ReCaB3 (P2_1/m, No. 11) by r2SCAN => magnetic moment per atom 0.00 μ_B/atom
ScZrN2 (I41/amd) by r2SCAN => magnetic moment per atom 0.00 μ_B/atom
SnIrU (P-62m, No. 189) by PBE => magnetic moment per atom 0.71 μ_B/atom
Te2SO7 (Pmn2_1, No. 31) by PBE => magnetic moment per atom 0.00 μ_B/atom
Cd2EuAs2 (P-3m1, No. 164) by r2SCAN => magnetic moment per atom 1.40 μ_B/atom; vs lab value: saturation moment per atom 1.42 μB (trigonal layered, in a saturating field, 2 K, SQUID magnetisation)
AuPt (P6_3mc, No. 186) by r2SCAN => magnetic moment per atom 0.00 μ_B/atom
H6Si5O7 (C2) by PBE => magnetic moment per atom 0.00 μ_B/atom
Pb5TlMg13 (Pmmm, No. 47) by r2SCAN => magnetic moment per atom 0.00 μ_B/atom
MgMnO4H2 (C2/m, No. 12) by PBE => magnetic moment per atom 0.00 μ_B/atom
MoFe3Li4O8 (C222, No. 21) by r²SCAN+U => magnetic moment per atom 0.00 μ_B/atom
Ni2MgY2Lu4 (Immm, No. 71) by r2SCAN => magnetic moment per atom 0.00 μ_B/atom
CrMn4LiO8 (Cm, No. 8) by r²SCAN+U => magnetic moment per atom 0.64 μ_B/atom
PdRaI6 (R-3, No. 148) by r²SCAN+rVV10 => magnetic moment per atom 0.00 μ_B/atom
Cs2O (R-3m) by PBE => magnetic moment per atom 0.00 μ_B/atom
TaWSe (P4/nmm) by r²SCAN+rVV10 => magnetic moment per atom 0.00 μ_B/atom
cubic potassium cadmium fluoride (Pm-3m, No. 221) by PBE0 => magnetic moment per atom 0.00 μ_B/atom
Al2SiO2N2 (R3m, No. 160) by r2SCAN => magnetic moment per atom 0.00 μ_B/atom
CdRb2P2O7 (P2_1/c, No. 14) by r²SCAN+rVV10 => magnetic moment per atom 0.00 μ_B/atom
LiGaSiS4 (I-4) by HSEsol => magnetic moment per atom 0.00 μ_B/atom
CsBaUZrO6 (P-421m) by r2SCAN => magnetic moment per atom 0.00 μ_B/atom
Mg3Zr2N3 (I4/mmm) by r2SCAN => magnetic moment per atom 0.00 μ_B/atom
Cs3ScF6 (P21/c) by r2SCAN => magnetic moment per atom 0.00 μ_B/atom
SnPt3Ca2 (P6/mmm, No. 191) by r2SCAN => magnetic moment per atom 0.00 μ_B/atom
KCrF3 (C2/m) by PBE => magnetic moment per atom 0.00 μ_B/atom
SnRh2Np (Fm-3m, No. 225) by r2SCAN => magnetic moment per atom 0.00 μ_B/atom
AlZn2CuTe4 (I-42m, No. 121) by r2SCAN => magnetic moment per atom 0.00 μ_B/atom
OsFeO4 (P312, No. 149) by r²SCAN+U => magnetic moment per atom 0.67 μ_B/atom
Ta3TiN2Cl (P-3m1, No. 164) by PBE => magnetic moment per atom 0.00 μ_B/atom
CrSc2FeN4 (Fmmm, No. 69) by HSE06+D3 => magnetic moment per atom 0.00 μ_B/atom
lithium triborate (C2, No. 5) by r2SCAN => magnetic moment per atom 0.00 μ_B/atom
Zr3Hf3N (P31m, No. 157) by r2SCAN => magnetic moment per atom 0.00 μ_B/atom
PtFe3Y2 (R-3m, No. 166) by PBE => magnetic moment per atom 0.99 μ_B/atom